[r2SCAN meta-GGA] tetragonal LaFeNiAs₂ (#119): cell volume per atom = 18.2 A^3/atom
[r2SCAN meta-GGA] tetragonal K₄Al₂Nb₁₁O₂₀F (#139): cell volume per atom = 12.9 A^3/atom; vs measured: volume = 12.83 Å³/atom (diffraction)
[r2SCAN meta-GGA] tetragonal NbVPd₁₄ (#123): cell volume per atom = 14.9 A^3/atom
[r2SCAN meta-GGA] MgAg5 (P-62m): cell volume per atom = 17.4 A^3/atom